compound  space group  case  measured  method  result
Ge2N2O  No. 36  -  a = 9.312, b = 5.755, c = 5.105 Å (diffraction, on the paper's own axes)  DFT-HSE06  lattice parameter along the a axis 9.355 Å; length of lattice vector b 5.790 Å; cell length c 5.132 Å
Zr4AuN3  P63/mmc  F substituting for N (site 2 of 2), 1 in 18  -  DFT-r2SCAN  lattice parameter along the a axis 3.284 Å; cell length c 24.57 Å; ⟨d⟩ from the doped site to its 6 NNs 2.475 Å; ΔV/V (per-atom volumes) 0.684 %
Nb4CuSi  No. 124  substitutional palladium on the copper site, on 1 of 8 sublattice sites  -  DFT-r2SCAN  lattice parameter along the a axis 6.234 Å; cell length c 5.015 Å; ⟨d⟩ from the doped site to its 10 NNs 2.668 Å; ΔV/V (per-atom volumes) 0.527 %
Mg5CdS6  No. 12  -  -  DFT-HSE06  lattice parameter along the a axis 6.425 Å; length of lattice vector b 11.12 Å; cell length c 6.423 Å; theoretical density 3.272 g cm⁻³; nearest-neighbor distance averaged over all atoms 2.588 Å; lattice angle β of the conventional cell 109.5 °
Cs3Au2I  No. 123  substitutional sulfur on the iodine site, on 1 of 4 sublattice sites  -  DFT-r2SCAN  lattice parameter along the a axis 4.359 Å; cell length c 13.12 Å; ⟨d⟩ from the doped site to its 14 NNs 4.049 Å; ΔV/V (per-atom volumes) -2.503 %
NaBTiO4  I-4  In substituting for B, 1 in 5  -  DFT-r2SCAN  lattice parameter along the a axis 4.916 Å; cell length c 7.716 Å; ⟨d⟩ from the doped site to its 4 NNs 2.024 Å; ΔV/V (per-atom volumes) 5.743 %
Heusler TiCo2Al  -  -  a = 5.847 Å  DFT-PBEsol  lattice parameter along the a axis 5.762 Å
Y5InAl2  No. 69  -  -  DFT-r2SCAN  lattice parameter along the a axis 11.13 Å; length of lattice vector b 11.13 Å; cell length c 14.39 Å